Experimentally, Ni (Fm-3m) has a C12 of 154.9 GPa (fcc, 298 K), a C44 of 124.7 GPa (cubic, single crystal, 298 K) and an ordered moment of 0.62 μB (for Ni, neutron scattering). When Ni [Fm-3m] is calculated with PBEsol, the stiffness matrix element C12 is 185.8 GPa, the stiffness matrix element C44 is 153.0 GPa and the maximum local spin moment is 0.708 Bohr magnetons. In the lab, Co (Fm-3m) shows a C12 of 160 GPa (298 K), a C44 of 92 GPa (298 K) and a Poisson's ratio of 0.337 (β (fcc), 298 K). In the lab, Co (P63/mmc) shows a transverse speed of sound of 3.1 km/s (293 K). In the lab, Co (cubic close-packed (fcc), nanocrystalline, Fm-3m) shows an ordered moment of 1.8 μB (film, 21.6 nm, for Co, 300 K, SQUID magnetometry). In the lab, Co (hcp, P63/mmc) shows a longitudinal speed of sound of 5730 m/s, or 5.73 km/s (293 K). When Co [Fm-3m] is calculated with LDA, the stiffness matrix element C12 is 221.0 GPa, the stiffness matrix element C44 is 185.9 GPa, the maximum local spin moment is 1.617 Bohr magnetons, the Poisson's ratio (Hill) is 0.292, the polycrystalline P-wave velocity is 6.805 km s⁻¹ and the transverse sound velocity vt of the polycrystalline aggregate is 3.690 km s⁻¹.